DFT results

According to HSE06, RbInS2 (C2/c) has a cell parameter a of 11.230 angstrom, a b-axis lattice constant of 11.230 angstrom, a lattice constant c of 15.726 angstrom and a unit-cell angle β of 100.32 °. Measurements on it find a = 11.065, b = 11.064, c = 15.58 Å (single crystal, 153 K, single-crystal X-ray diffraction, on the paper's own axes).
At the revPBE level, schreibersite (triiron phosphide) shows an E_form of -0.3 eV per atom. In experiments on it, the formation enthalpy is -39 kcal/mol (298 K).
According to MS2, tetragonal CeC2 (I4/mmm) has a cell parameter a of 3.792 angstrom and a lattice constant c of 6.379 angstrom. As measured, it has a = 3.875 Å (5 K, neutron powder diffraction).
At the vdW-DF3-opt2 level, rock-salt ytterbium monosulfide shows a calculated energy band gap of 0.0 eV. In experiments on it, the optical gap is 0.98 eV (optical spectroscopy).
According to AM05, LiNiPO4 (lithium nickel phosphate) (No. 62) (remark: without LO-TO splitting) has a highest Γ-point phonon frequency of 1084 cm-1.
At the r2SCAN+rVV10 level, WCl6 (R-3) shows an E_form of -1.1 eV per atom. When it is measured, the formation enthalpy is -602.5 kJ/mol (298 K).
At the DD-RSH-CAM with spin-orbit coupling level, AgAlTe2 (I-42d) (on the r2SCAN+rVV10 structure) shows a calculated smallest direct gap of 2.28 eV. In experiments on it, the band gap is 2.35 eV.
According to revTPSS, orthorhombic potassium sulfate has an E_form of -1.9 eV per atom. In the lab, K2SO4 (Pnma) shows a formation enthalpy of -1437.8 kJ/mol (arcanite, 298 K).